Calculations on Gd2ZrO5 (Cmcm) with HSE yield a theoretical minimum vertical gap between the valence and conduction bands of 5.59 eV.
Calculations on Li2Mo3S4 (P1) with HSE yield a theoretical minimum vertical gap between the valence and conduction bands of 2.28 eV.
With HSE, we obtain for BaTiOF4 (Pbcm) a theoretical minimum vertical gap between the valence and conduction bands of 5.19 eV and a theoretical band-gap energy (incl. SOC) of 5.19 eV.
With HSE, we obtain for CaMg3Si4O12 (C2) a theoretical minimum vertical gap between the valence and conduction bands of 6.74 eV.
Calculations on Li5YO4 (P2/m) with HSE yield a theoretical minimum vertical gap between the valence and conduction bands of 5.94 eV.
Calculations on ZrVO4 (P2/c) with HSE yield a theoretical minimum vertical gap between the valence and conduction bands of 3.00 eV, a calculated density of 5.55 g/cc and an energy relative to competing phases of 15 meV atom⁻¹.
Calculations on Ca2Ga2O5 (Ima2) with HSE yield a theoretical minimum vertical gap between the valence and conduction bands of 4.02 eV.
Calculations on Zn2SnSiAs4 (I-4) with HSE yield a theoretical minimum vertical gap between the valence and conduction bands of 1.37 eV.
Calculations on layered antiperovskite Li7O2Br3 with HSE yield a theoretical minimum vertical gap between the valence and conduction bands of 6.22 eV.
With HSE, we obtain for Li2MgH4 (Pbam) a theoretical minimum vertical gap between the valence and conduction bands of 5.20 eV.
With HSE, we obtain for Mg2BeN2 (I4/mmm) a theoretical minimum vertical gap between the valence and conduction bands of 2.67 eV.
Calculations on half-Heusler LiMgSb (F-43m) with HSE yield a theoretical minimum vertical gap between the valence and conduction bands of 2.51 eV and a theoretical band-gap energy (incl. SOC) of 1.44 eV.
With HSE, we obtain for Na2Se (P63/mmc) a theoretical minimum vertical gap between the valence and conduction bands of 2.04 eV.
Calculations on brownmillerite-type Sr2In2O5 with HSE yield a theoretical minimum vertical gap between the valence and conduction bands of 2.36 eV, a calculated density of 5.75 g/cc and an energy relative to competing phases of 28 meV atom⁻¹.
Calculations on CrP2O6 (C2/c) with HSE yield a theoretical minimum vertical gap between the valence and conduction bands of 3.69 eV, a calculated density of 3.20 g/cc and an energy relative to competing phases of 72 meV atom⁻¹.
Calculations on ZnBeTe2 (P-4m2) with HSE yield a theoretical minimum vertical gap between the valence and conduction bands of 2.81 eV.
Calculations on RbNaZrS3 (C2/c) with HSE yield a theoretical minimum vertical gap between the valence and conduction bands of 2.97 eV.
With HSE, we obtain for MgHfO3 (R3c) a theoretical minimum vertical gap between the valence and conduction bands of 6.94 eV.
With r2SCAN+U, we obtain for huntite-type LaFe3(BO3)4 a theoretical minimum vertical gap between the valence and conduction bands of 2.63 eV and a theoretical band-gap energy (incl. SOC) of 2.60 eV.
Calculations on SrBeF4 (P21/c) with HSE yield a theoretical minimum vertical gap between the valence and conduction bands of 10.08 eV.
Calculations on β-NaFeO2-type MgSiN2 with HSE yield a theoretical minimum vertical gap between the valence and conduction bands of 5.98 eV. Measurements on MgSiN2 (Pna21) find a smallest direct gap of 6.35 eV (film, optical transmittance).
With HSE, we obtain for zinc-blende CuI a theoretical minimum vertical gap between the valence and conduction bands of 2.67 eV and a theoretical band-gap energy (incl. SOC) of 2.44 eV. As measured, CuI (F-43m) has a band gap of 2.95 eV (298 K) and a band gap of 3.06 eV (sphalerite, 298 K).
Calculations on AgAlTeSe (I212121) with HSE yield a theoretical minimum vertical gap between the valence and conduction bands of 2.05 eV and a theoretical band-gap energy (incl. SOC) of 1.87 eV.
Calculations on Ba4Hf3O10 (I4/mmm) with HSE yield a theoretical minimum vertical gap between the valence and conduction bands of 5.31 eV.
Calculations on BaCdS2 (Pnma) with r2SCANh yield a theoretical minimum vertical gap between the valence and conduction bands of 2.87 eV, a calculated density of 4.77 g/cc and an energy relative to competing phases of 17 meV atom⁻¹.
Calculations on double perovskite Sr2YTaO6 with HSE yield a theoretical minimum vertical gap between the valence and conduction bands of 5.53 eV. Measurements on Sr2YTaO6 (P21/c) find an optical gap of 4.7 eV (at room temperature, from the onset of optical absorption).
With HSE, we obtain for monoclinic BiScO3 a theoretical minimum vertical gap between the valence and conduction bands of 3.99 eV.
Calculations on YIn3N4 (Cm) with HSE yield a theoretical minimum vertical gap between the valence and conduction bands of 1.38 eV.
Calculations on LiLa2NbO6 (P21/c) with HSE yield a theoretical minimum vertical gap between the valence and conduction bands of 5.23 eV, a calculated density of 6.10 g/cc and an energy relative to competing phases of 12 meV atom⁻¹.
Calculations on ordered Ga0.25Al0.75Sb (P-43m) with HSEsol yield a theoretical minimum vertical gap between the valence and conduction bands of 1.29 eV, a theoretical band-gap energy (incl. SOC) of 0.86 eV, a calculated density of 4.63 g/cc and an energy relative to competing phases of 3 meV atom⁻¹.
Calculations on Rb3TlF6 (I4/mmm) with HSE yield a theoretical minimum vertical gap between the valence and conduction bands of 5.87 eV.
With HSE, we obtain for Ni(NH3)2C2O4 (C2/m) a theoretical minimum vertical gap between the valence and conduction bands of 4.29 eV.